Calculated properties

Compound & Space group & System & measured & Functional & Remark & Result \\
\hline
Cd2GeAs4 & Pnma & Mn substituting for Ge, 1 in 4 & - & HSE & doubtful: the moment doesn't fit the electron count, so bands are partly filled on this k-mesh & calculated gap between filled and empty levels 0.000 eV; net spin moment of the cell 3.5 μB; largest spin moment on one atom 4.213 μB \\
Ni₃PdTiZrHfAs₄ & P1 & - & - & HISS+SOC & - & calculated gap between filled and empty levels 0.000 eV \\
lanthanum nickel indium sulfide La₃NiInS₇ & P6₃ & - & - & DFT-LDA & not the ground state & calculated gap between filled and empty levels 0.410 eV \\
beta-zinc diphosphide & - & nickel substituting for phosphorus (site 3 of 4), 1 in 16 & undoped ZnP2 (beta, monoclinic, P21/c): band gap 1.6 eV (exciton optical spectroscopy) & DFT-LDA & - & calculated gap between filled and empty levels 0.000 eV; calculated widest gap near the Fermi level 0.433 eV \\
InGa2As3 & P31m & Te substituting for As (next to 4 Ga), 1 in 18 & - & PBEsol+D3 & - & calculated gap between filled and empty levels 0.000 eV \\
barium platinum telluride BaPtTe & P6₃/mmc & neutral vacant barium site, 24-atom cell & - & GGA-PBEsol & - & calculated gap between filled and empty levels 0.000 eV \\
beryllium hafnium silicide BeHfSi & P6₃/mmc & germanium substituting for silicon, 1 in 24 & - & HSE & - & calculated gap between filled and empty levels 0.000 eV \\
CuSi2P3 & Cm & - & - & SCAN+rVV10 & - & calculated gap between filled and empty levels 0.000 eV \\
indium gallium antimonide In₄Ga₃Sb₇ & I4̄m2 & zinc substituting for gallium (site 2 of 2), 1 in 6 & - & vdW-DF2 & - & calculated gap between filled and empty levels 0.000 eV \\
Zn₂Hg₂S₃Te & Pm & bromine substituting for sulfur (site 3 of 6), 1 in 12 & - & DFT-LDA & - & calculated gap between filled and empty levels 0.000 eV \\
β-molybdenum disilicide & P6₂22 & lead substituting for molybdenum, 1 in 9 & - & r²SCAN & - & calculated gap between filled and empty levels 0.000 eV \\
YCuSe2 & P3m1 & neutral Se vacancy (4-fold site), 36-atom cell & - & DD-RSH-CAM & doubtful & calculated gap between filled and empty levels 2.201 eV \\
Ba5CrN5 & C2/m & Na substituting for Ba (site 2 of 4), 1 in 20 & - & vdW-DF-cx & - & calculated gap between filled and empty levels 0.000 eV \\
chalcopyrite CuBS₂ & - & cobalt substituting for copper, 1 in 8 & - & HSE & - & calculated gap between filled and empty levels 1.688 eV; net spin moment of the cell 2 μB; largest spin moment on one atom 1.817 μB \\
GaIn₃Te₂Se₂ & P3m1 & bismuth substituting for selenium (site 4 of 4), 1 in 12 & - & rVV10 & - & calculated gap between filled and empty levels 0.000 eV \\
Hg₅CdSe₂Te₄ & Cm & neutral vacant selenium site (next to 4 Hg), 36-atom cell & - & GGA-PBEsol & - & calculated gap between filled and empty levels 0.000 eV \\
Hg₂CdSeTe₂ & I4̄m2 & vanadium substituting for cadmium, 1 in 5 & - & HSE & - & calculated gap between filled and empty levels 0.077 eV; net spin moment of the cell 2.999 μB; largest spin moment on one atom 2.678 μB \\
tantalum niobium vanadium nitride Ta₂Nb₃V₂N₇ & P3m1 & phosphorus substituting for nitrogen (site 1 of 7), 14.3% P & - & r²SCAN & - & calculated gap between filled and empty levels 0.000 eV \\
tin germanide Sn₇Ge₉ & P1 & neutral germanium antisite on the tin site (site 4 of 7), 32-atom cell & - & r2SCAN0 & - & calculated gap between filled and empty levels 0.000 eV \\
gallium rhodium selenide Ga₈RhSe₇ & Pm & middle pair & - & r²SCAN & - & calculated gap between filled and empty levels 0.000 eV \\
MoOCl3 & C2 & P substituting for O, 1 in 6 & - & vdW-DF-cx & - & calculated gap between filled and empty levels 0.373 eV \\
delafossite silver indium oxide & - & chromium substituting for silver, 25% Cr & - & vdW-DF-cx+U & doubtful: the moment doesn't fit the electron count, so bands are partly filled on this k-mesh & calculated gap between filled and empty levels 0.000 eV \\
CdAg₂GeSe₂Te₂ & Fmm2 & arsenic substituting for tellurium, 1 in 8 & - & HSE & - & calculated gap between filled and empty levels 0.000 eV \\
indium tin sulfide In₂SnS & I4̄2d & antimony substituting for tin, 1 in 8 & - & BLYP & - & calculated gap between filled and empty levels 0.000 eV \\